Computed values

AcP (actinium phosphide) in P6₃/mmc; DFT-r2SCAN; formation energy -1.70 eV per atom
LiSrCaMg₂ScN₄ in P2₁/m; DFT-HSE06; calculated band gap 3.25 eV
ScVO₄ (scandium vanadate) in C2/m; DFT-r2SCAN; bulk modulus 133 GPa [observed: ScVO4 (zircon, I41/amd): bulk modulus 178 GPa (300 K, high-pressure powder XRD)]
Li-Ba-Pt compound Li₂BaPt₃ in P6/mmm; DFT-r2SCAN; calculated band gap 0.00 eV
TiO2 in Imma; r²SCAN+U; calculated least direct gap 3.45 eV [observed: TiO2 (anatase, I41/amd): smallest direct gap 3.5 eV]
Cs2CuAlCl5F in P-1; DFT-HSE06; calculated band gap 4.82 eV
iridium germanide Ir₃Ge₇ in Im-3m; DFT-r2SCAN; mean surface energy of the equilibrium shape 0.94 J/m²; flatness of the equilibrium shape 1; elongation of the equilibrium shape 1; sphericity of the equilibrium shape 0.95; formation energy of a 5 nm particle -0.111 eV per atom
Ti5PtZn2 in P-4m2; DFT-r2SCAN; formation energy -0.36 eV per atom
zirconium tantalum carbide Zr₃Ta₃C in Fd-3m; DFT-PBEsol; shear modulus 46 GPa; Young's modulus 127 GPa
AuHf₃₀C₁₅PBr₂₉ in Cm; DFT-r2SCAN; net magnetic moment 0.00 μB per atom
Rh-Ti-Sn compound Rh₂TiSn in P4/mmm; DFT-r2SCAN; volume 15.7 Å³ per atom
titanium chromium carbide Ti₃CrC₄ in Cmmm; DFT-r2SCAN (remark: the magnetic order is undecided); net magnetic moment 0.22 μB per atom
CsW2O6 in Fd-3m, (110) surface; DFT-r2SCAN; surface energy 0.69 J/m²
Y-Ni-Cd compound Y₂Ni₂Cd in P4/mbm; DFT-PBEsol; net magnetic moment 0.00 μB per atom
chalcopyrite LiGaTe2 in I-42d, (110) surface; r²SCAN+rVV10; surface energy 0.44 J/m²
tantalum platinum silicide TaPt₅Si in P4/mmm; DFT-r2SCAN; bulk modulus 259 GPa
calcium mercury cadmium oxide Ca₂Hg₃CdO₆ in P6₃/mcm; DFT-HSE06; calculated band gap 3.19 eV
lanthanum iridium silicide La₂IrSi₃ in C222₁; r²SCAN+rVV10; density 7.17 g/cm³; energy above competing phases 49 meV/atom; cohesive energy 6.03 eV/atom; states at Fermi level 0.61 per eV per atom
MoO3-II in P21/m; r²SCAN+U; bulk modulus 43 GPa
MnTe in P4/nmm; r²SCAN+rVV10; density 5.27 g/cm³; cohesive energy 3.55 eV/atom [observed: MnTe (P63/mmc): cohesive energy 585 kJ/mol (heats of formation); MnTe (hexagonal, P63/mmc): density 6 g/cm³ (298 K)]
zinc-blende gallium phosphide; r²SCAN+rVV10; bulk modulus 90 GPa [observed: bulk modulus 89 GPa (cubic)]
rubidium scandium sulfide Rb₃Sc₈S₁₂ in P2/m, (001)-oriented surface; r²SCAN+rVV10; work function 1.11 eV
FeInGaO4 in P2/m; r²SCAN+U; shear modulus 57 GPa; Young's modulus 154 GPa
chalcopyrite BeCN₂; DFT-HSE06; formation energy -0.44 eV per atom